First-principles data

At the PBE+U level, PdLi2P2O7 (Imma) shows a computed band gap of 0.87 eV.

According to DFT-PBE, SnSi5C6 (Cm) (ε_biax = +1.2% in the (001) plane) has a me* of 0.29 m₀.

At the DFT (LDA) level, NbTa2CN2 (Pm) (remark: doubtful: it includes the strain energy of another functional's geometry) shows a ΔEf of -1.13 eV atom⁻¹.

At the DFT (LDA) level, a free-standing 2D crystal of In2SbAsSe3Te3 shows an ionization energy of 5.45 eV.

According to DFT-PBEsol, PdNiGe2 (P21/m) has a minimum distance from Pd to its nearest neighbors of 2.488 Å and a maximum first-shell Pd–neighbour separation r_max of 2.905 Å.

According to EAM (force field), NiPdPt2Co2 (C2/m) (+1% biaxial strain parallel to (001), zero out-of-plane strain) has an E_strained − E_unstrained of 3.797 meV/atom and an average in-plane normal stress (+ tensile, − compressive) of 4.658 GPa.

According to DFT-PBEsol, a free-standing 2D crystal of Ni2CdBr6 (uniaxially strained in-plane by -2%, normal to a shortest lattice vector) has a net magnetization of 0.44 Bohr magnetons per atom.

According to optB86b-vdW, Ge2SiC (P-4m2) has a volume per atom of 16.6 Å³ per atom.

At the RPBE+D3 level, ε-indium monoselenide (P-6m2) (-2.4% biaxial strain parallel to (0001), zero out-of-plane strain) shows an E_strained − E_unstrained of 9.676 meV/atom and an average in-plane normal stress (+ tensile, − compressive) of -2.191 GPa.

At the DFT (LDA) level, TaNbSe5 (I4mm) shows a DOS within ~0.2 eV of EF of 0.532 states/eV per atom.

According to DFT-PBE, Fe7Pd (Cmmm) (+1% uniaxial strain along [100]) has a maximum first-shell Pd–neighbour separation r_max of 3.014 Å and a mean transverse normal strain of -0.390 %.

At the PET-MAD-S 1.6 (machine-learned potential) level, rubidium silver bismuth chloride (P4/mmm) (at 4 gigapascals) shows a volume per atom of 28.4 Å³ per atom.

At the CHGNet 0.3.0 (machine-learned potential) level, ordered Sc0.75In0.25N (R-3m) (-1.5% uniaxial deformation along [1-100]) shows an E_strained − E_unstrained of 1.365 meV/atom and a uniaxial stress (+ tensile, − compressive) of -2.439 GPa.

At the rVV10 level, zinc iodide (P42/nmc) shows a volume per atom of 36.3 Å³ per atom.

According to DFT-PBE, GaInSe3 (R32) (remark: doubtful) has a DOS within ~0.2 eV of EF of 0.025 states/eV per atom.

At the MACE-MPA-0 (machine-learned potential) level, IrPtNi2Si4 (Pm) (-2% biaxial strain in the (100) plane) shows a volume per atom of 13.4 Å³ per atom.

At the DFT-PBE level, InScO3 (R3c) shows a ΔEf of -2.50 eV atom⁻¹.

According to DFT-PBE, Si2CGe (P3m1) (at 4 gigapascals) has a volume per atom of 15.0 Å³ per atom.

According to r2SCAN+rVV10, TaScCl8 (P2) (ε_biax = -1% in the (001) plane) (remark: doubtful: it includes the strain energy of another functional's geometry) has an E_strained − E_unstrained of -0.040 meV/atom.

At the DFT-PBE level, Zn2CdO3 (P3m1) shows a D_calc of 5.830 g/cm3, a ⟨dNN⟩ of 2.024 Å, a lattice parameter a of 3.368 Å, a c lattice constant of 8.444 Å and an average nearest-neighbor distance at the 4-coordinate O site of 2.084 Å.

According to DFT-PBE, MoVC2 (P4/mmm) (using the VNbC2 cell parameters) has a computed band gap of 0.00 eV.

According to DFT (LDA), Sn (Pm-3m) has an average band velocity magnitude at EF of 13.87 10⁵ m/s.

According to PBEsol+D3, Sb2SSeI2 (Pmn21) has a me* of 0.31 m₀.

According to DFT (LDA), Fe3CoPd3 (Cm) has a DOS within ~0.2 eV of EF of 0.922 states/eV per atom, a spin polarization ratio near the Fermi energy of -69.33 % and a largest on-site spin moment of 2.801 μ_B.

According to HSEsol, SnMo2ZrS8 (P2) has a computed band gap of 0.00 eV.

According to PET-MAD-S 1.6 (machine-learned potential), Zn2CaN2 (P-3m1) (remark: without LO-TO splitting) has a highest optical phonon frequency at Γ of 467 cm-1.

According to DFT-PBEsol, calcium selenate (Cmcm) has a ΔEf of -1.73 eV atom⁻¹. Measurements on CaSeO4 (phase not stated) find a formation enthalpy of -1120 kJ/mol.

At the MACE-MPA-0 (machine-learned potential) level, Bi2O3 (R-3c) shows a volume per atom of 17.0 Å³ per atom. Measurements on Bi2O3 (P-421c) find a volume of 16.91 Å³/atom (diffraction).

According to DFT-PBEsol, TlFe3Te3 (P63/m) (+1% uniaxial deformation along [0001]) has a mean transverse normal strain of -0.290 %.

According to r2SCAN+D3(BJ), ReMo2TaS8 (Pmm2) (ε_biax = -1% in the (010) plane) has a volume per atom of 17.6 Å³ per atom.

According to PET-MAD-S 1.6 (machine-learned potential), hexagonal GST124 has a ΔEf of 0.03 eV atom⁻¹. In the lab, GeSb2Te4 (R-3m) shows a formation enthalpy of -79.14 kJ/mol (layered tetradymite-like, 298 K, silver-saturated, extrapolated from 455-505 K, EMF of galvanic cells).

At the DFT-PBE level, antifluorite Li2Se (Fm-3m) shows a lattice parameter a of 6.005 Å, a D_calc of 2.848 g/cm3, a ⟨dNN⟩ of 2.600 Å, a minimum distance from Se to its nearest neighbors of 2.600 Å and a maximum first-shell Se–neighbour separation r_max of 2.600 Å. Experiment gives it a = 6.01 Å (cF12) and a density of 2.91 g/cm³.